Calculated properties

| Crystal | Space group | System | Method | Remark | Result | measured |
|---|---|---|---|---|---|---|
| rock-salt indium monotelluride | - | (001) plane strained biaxially by +0.5% | revPBE | - | density of states within about 0.2 eV of the Fermi energy 0.436 states/eV per atom | - |
| Pt₃Ni₃Pb₂ | No. 115 | - | PBEsol | doubtful | density of states within about 0.2 eV of the Fermi energy 0.378 states/eV per atom | - |
| Au4InBi | P-6m2 | at 8 GPa | PBE | - | density of states within about 0.2 eV of the Fermi energy 0.344 states/eV per atom | - |
| Pt₃NiAl₄ | No. 146 | - | rSCAN | doubtful | density of states within about 0.2 eV of the Fermi energy 0.179 states/eV per atom | - |
| body-centered cubic sodium | - | - | LDA | - | density of states within about 0.2 eV of the Fermi energy 0.413 states/eV per atom; average vF 11.53 10⁵ m/s; Hill shear modulus 4.22 GPa; E_VRH 11.10 GPa; second-order elastic constant C11 12.31 GPa; second-order elastic constant C12 8.85 GPa | shear modulus = 2.53 GPa (bcc, 298 K), Young's modulus = 6.8 GPa (bcc), C11 = 7.3 GPa (300 K), C12 = 6.33 GPa (single crystal, 298 K) |
| AuScH₄ | No. 65 | using the AuGaH₄ cell parameters | PBE+D3(BJ) | - | density of states within about 0.2 eV of the Fermi energy 0.172 states/eV per atom | - |
| BiRuO₃ | No. 99 | pressure: 10 GPa | LDA | - | density of states within about 0.2 eV of the Fermi energy 0.590 states/eV per atom | - |
| 1T-nickel ditelluride | - | - | LDA (VWN) | - | density of states within about 0.2 eV of the Fermi energy 0.532 states/eV per atom; average vF 5.977 10⁵ m/s | - |
| cubic perovskite potassium bismuthate | No. 221 | - | SCAN | - | density of states within about 0.2 eV of the Fermi energy 0.310 states/eV per atom | - |
| CoAu₂Cu | No. 12 | - | PBEsol | - | density of states within about 0.2 eV of the Fermi energy 1.013 states/eV per atom; average vF 2.699 10⁵ m/s; spin polarization around the Fermi energy -71.51 %; max. atomic spin moment ms 1.702 μB | - |
| La2FeAlO6 | P4/mmm | at 6 GPa | TPSS | - | density of states within about 0.2 eV of the Fermi energy 0.248 states/eV per atom; spin polarization around the Fermi energy -58.04 % | - |
| B2 AlPd | No. 221 | uniaxial strain ∥ [110]: +1.6%, transverse dimensions constant | PBEsol | - | density of states within about 0.2 eV of the Fermi energy 0.318 states/eV per atom; strain energy 2.577 meV per atom; stress along the uniaxial loading direction (positive for tension) 3.820 GPa | - |
| Mo₃Sb₂ | No. 166 | - | PBEsol | - | density of states within about 0.2 eV of the Fermi energy 0.734 states/eV per atom | - |
| Co5PdNi4 | P3m1 | - | PBE | - | density of states within about 0.2 eV of the Fermi energy 1.009 states/eV per atom; spin polarization around the Fermi energy -67.66 %; max. atomic spin moment ms 1.810 μB | - |
| WMoNi2 | Pmm2 | - | PBEsol | - | density of states within about 0.2 eV of the Fermi energy 0.849 states/eV per atom | - |
| SiSn | P63/mmc | - | r²SCAN | - | density of states within about 0.2 eV of the Fermi energy 0.500 states/eV per atom; average vF 10.96 10⁵ m/s | - |
| Zr₂CN | No. 166 | using the Ti₂CN cell parameters | PBEsol | - | density of states within about 0.2 eV of the Fermi energy 0.214 states/eV per atom; average vF 9.157 10⁵ m/s | - |
| Fe2RhCo | Cmmm | - | PBEsol | - | density of states within about 0.2 eV of the Fermi energy 0.950 states/eV per atom; spin polarization around the Fermi energy -61.60 %; max. atomic spin moment ms 2.894 μB | - |
| TiSnNbTe₆ | No. 8 | - | r²SCAN | doubtful | density of states within about 0.2 eV of the Fermi energy 0.352 states/eV per atom | - |
| tantalum(IV) sulfide (TaS₂) | - | free-standing 2D crystal, using the TaSe₂ cell parameters | LDA | - | density of states within about 0.2 eV of the Fermi energy 0.795 states/eV per atom | - |
| PtNiGe3 | P3m1 | - | SCAN | - | density of states within about 0.2 eV of the Fermi energy 0.461 states/eV per atom | - |
| hcp tantalum metal | No. 194 | - | r2SCAN+SOC | - | density of states within about 0.2 eV of the Fermi energy 1.210 states/eV per atom; average vF 4.921 10⁵ m/s | - |
| Ni3Cu3In2 | R-3m | - | LDA | - | density of states within about 0.2 eV of the Fermi energy 0.563 states/eV per atom | - |
| MnFeSe2 | P-4m2 | - | PBE | - | density of states within about 0.2 eV of the Fermi energy 0.751 states/eV per atom; average vF 2.731 10⁵ m/s; spin polarization around the Fermi energy 11.84 %; max. atomic spin moment ms 1.881 μB | - |
| Cu₃Sn | No. 187 | - | LDA | - | density of states within about 0.2 eV of the Fermi energy 0.377 states/eV per atom | - |
| palladium (Pd) | No. 225 | - | PBE | - | density of states within about 0.2 eV of the Fermi energy 2.242 states/eV per atom; average vF 2.779 10⁵ m/s; Hill shear modulus 49.36 GPa; E_VRH 135.0 GPa; second-order elastic constant C11 206.5 GPa; second-order elastic constant C12 151.6 GPa | shear modulus = 44 GPa (ultrasonic pulse-echo overlap), Young's modulus = 121 GPa (isotropic mean value), C11 = 234.1 GPa (fcc, 0 K), C12 = 171 GPa (fcc, single crystal) |
| ordered PtGe₀.₄Si₀.₆ | No. 12 | using the Co₅Ge₂Si₃ cell parameters | r²SCAN | doubtful: it relaxed to a cell whose proportions differ from the given one's by over 8% | density of states within about 0.2 eV of the Fermi energy 0.228 states/eV per atom | - |
| ordered Hf₀.₅Ti₀.₅C | No. 166 | - | SCAN | - | density of states within about 0.2 eV of the Fermi energy 0.129 states/eV per atom | - |
| HfTa4C5 | R-3m | - | PBEsol | - | density of states within about 0.2 eV of the Fermi energy 0.273 states/eV per atom | - |
| Ta₆Mo | No. 12 | under uniaxial strain of +2% in the [010] direction | PBE | - | density of states within about 0.2 eV of the Fermi energy 1.094 states/eV per atom | - |
| NbMoRuCo | No. 47 | (100) plane strained biaxially by +1% | r²SCAN | - | density of states within about 0.2 eV of the Fermi energy 0.982 states/eV per atom; average vF 4.734 10⁵ m/s | - |
| TiSSe | No. 156 | - | optB88-vdW | - | density of states within about 0.2 eV of the Fermi energy 0.200 states/eV per atom; average vF 3.319 10⁵ m/s | - |